Simulation summary

Calculations on Y6O5F8 [C222] with r²SCAN shifted to the HSE06 gap yield a refractive index at long wavelengths of 1.71, an electronic permittivity of 2.92, a refractive index at 589 nm of 1.72, a birefringence at long wavelengths of 0.037, a birefringence at 589 nm of 0.040 and a Abbe number of 62.

With r²SCAN shifted to the HSE06 gap, we obtain for NpTaO6 [C2/m] a refractive index at long wavelengths of 2.38, an electronic permittivity of 5.68, a refractive index at 589 nm of 2.56, a birefringence at long wavelengths of 0.022, a birefringence at 589 nm of 0.032 and an onset of direct absorption at 1 per μm of 3.24 eV.

With r²SCAN shifted to the HSE06 gap + spin-orbit coupling, we obtain for TlH3F4 [R-3c] a refractive index at long wavelengths of 1.54, an electronic permittivity of 2.38, a refractive index at 589 nm of 1.56, a birefringence at long wavelengths of 0.019, a birefringence at 589 nm of 0.017 and a Abbe number of 40.

With r²SCAN shifted to the HSE06 gap, we obtain for orthorhombic perovskite sodium antimonate a refractive index at long wavelengths of 1.91, an electronic permittivity of 3.63, a refractive index at 589 nm of 1.96, a birefringence at long wavelengths of 0.002, a birefringence at 589 nm of 0.001 and a Abbe number of 23. As measured, NaSbO3 (R-3) has a refractive index of 1.75 (powder, commercial grade, about 95% pure) and a size of the birefringence of 0.21 (at 589 nm, optically negative, rotary compensator).

Calculations on rhombohedral MnTi4(PO4)6 [R-3] with r²SCAN+U shifted to the HSE06 gap yield a refractive index at long wavelengths of 1.82, an electronic permittivity of 3.33, a refractive index at 589 nm of 1.87, a birefringence at long wavelengths of 0.005, a birefringence at 589 nm of 0.008 and a Abbe number of 23.

Calculations on orthorhombic CoAsTe [Pbca] with r²SCAN shifted to the HSE06 gap yield a refractive index at long wavelengths of 4.67, an electronic permittivity of 21.8, a refractive index at 589 nm of 5.45, a birefringence at long wavelengths of 0.076, a birefringence at 589 nm of 0.427 and an onset of direct absorption at 1 per μm of 0.82 eV.

Calculations on cubic TlBi3F10 [Fm-3m] with r²SCAN shifted to the HSE06 gap + spin-orbit coupling yield a refractive index at long wavelengths of 1.87, an electronic permittivity of 3.49, a refractive index at 589 nm of 1.91, a Abbe number of 27, an onset of direct absorption at 1 per μm of 4.91 eV and a calculated onset above band gap of 0.02 eV.

Calculations on orthorhombic Ba2AgInTe5 [Cmc2_1] with r²SCAN+rVV10 shifted to the HSE06 gap yield a refractive index at long wavelengths of 3.00, an electronic permittivity of 8.98, a refractive index at 589 nm of 3.54, a birefringence at long wavelengths of 0.734, a birefringence at 589 nm of 1.463 and an onset of direct absorption at 1 per μm of 1.31 eV.